Simulation summary

crystal, symmetry, system, functional, result, observed
Ba3N4OOs, I4/mcm, (1 1 2) slab, PET-MAD, "non-dissociative H2O adsorption energy for structures optimised and evaluated with a machine-learning interatomic potential -1.27 eV; dissociative adsorption energy of H2O with fragments on neighboring sites, relaxed and evaluated with a machine-learned potential -1.69 eV", -
Mn2O12PrSb3, P3, -, r²SCAN, atomic volume 13 Å^3/atom, -
AlRe2Ta, Fm-3m, -, r²SCAN, crystal density 15.80 g/cc; decomposition energy (negative if stable) 146 meV per atom; cohesive energy Ec 6.95 eV per atom; Fermi-level density of states 0.76 per eV per atom, -
BaF10Zr2, P21/c, -, PBE0, E_f -4.0 eV per atom, -
C2Gd7Tl3, Cmmm, -, r²SCAN, atomic volume 25 Å^3/atom, -
BaMg2Sb2, P-3m1, -, r²SCAN, atomic volume 33 Å^3/atom, volume = 31.92 Å³/atom (diffraction)
FeLi2O3, C2, -, r²SCAN+U, crystal density 3.81 g/cc; decomposition energy (negative if stable) 0 meV per atom, -
Ba2Zn2GaGe, P-6m2, -, r²SCAN, atomic volume 28 Å^3/atom, -
Cl3NaSn, R3c, -, HSE, calculated band gap 4.2 eV, -
Ni3Ti, R-3m, -, r²SCAN, crystal density 8.16 g/cc; cohesive energy Ec 5.12 eV per atom; Fermi-level density of states 0.21 per eV per atom, -
C9Mo5Ti2V2, P-6m2, -, r²SCAN, E_f -0.4 eV per atom, -
AlCaLiN2, P21/c, -, r²SCAN, atomic volume 11 Å^3/atom, -
Cs2Hg2CdTe4, Ibam, -, HSE, calculated band gap 2.1 eV, -
As4Ni4Ta5, I4/m, -, r²SCAN, E_f -0.5 eV per atom, -
O2PbPd, Imma, -, HSE06+D3, calculated band gap 0.8 eV, -
MoNa2O4, Fddd, -, r²SCAN, modulus of elasticity in shear 14.7 GPa; modulus of elasticity in tension 39 GPa, -
AuCuLu, Imm2, -, r²SCAN, E_f -0.6 eV per atom, -
Fe2Se4Si, Pnma, -, r²SCAN, net spin moment 0.0 μB/atom, -
S3Sr, Aea2, -, GGA-PBE, calculated band gap 1.0 eV, -
CoMnN4Si2, P21, -, r²SCAN, crystal density 4.51 g/cc; decomposition energy (negative if stable) 24 meV per atom; cohesive energy Ec 5.43 eV per atom, -
Rb3Mo2Cl9, R3m, -, r²SCAN+U+rVV10, atomic volume 27 Å^3/atom, Rb3Mo2Cl9 (P63/mmc): volume = 27.00 Å³/atom (diffraction)
Cs2OsO4F2, Imm2, -, HSE, calculated band gap 3.6 eV, -
FeNiS15, P1, -, GGA-PBE, calculated minimum direct band gap 0.37 eV, -
Ni2O4V, Fd-3m, -, r²SCAN, crystal density 5.51 g/cc; cohesive energy Ec 5.42 eV per atom; Fermi-level density of states 0.48 per eV per atom, -
Au5CaMg, I-4m2, -, r²SCAN, atomic volume 19 Å^3/atom, -
Hf2BrCl5, Amm2, -, HSE06+D3, calculated band gap 0.9 eV, -
AuRbTe, Pnma, -, r²SCAN+rVV10, crystal density 6.36 g/cc; cohesive energy Ec 3.11 eV per atom, -
K2Na8O5, I4/m, -, r²SCAN, E_f -1.3 eV per atom, -
CdNi2O3, P-3m1, start: HSE06, spin-polarised G0W0 from HSE06 (with PBE+U's spin-orbit coupling added), G0W0(HSE06) quasiparticle gap including SOC 2.89 eV; conduction-band-edge exchange splitting ΔEex (G₀W₀/HSE06 + SOC) 0.00 eV; E(lowest empty d) − E_CBM (G₀W₀/HSE06 + SOC) 1.91 eV, -
trigonal Se, P3121, -, GGA-PBE, E_f 0.0 eV per atom, "Se (amorphous, vitreous): formation enthalpy = 5 kJ/mol (298 K)"
AsCs2FeO5, Ama2, -, r²SCAN+U, E_f -1.8 eV per atom, -
Gd2O5Re, I4/m, -, r²SCAN, net spin moment 0.0 μB/atom, -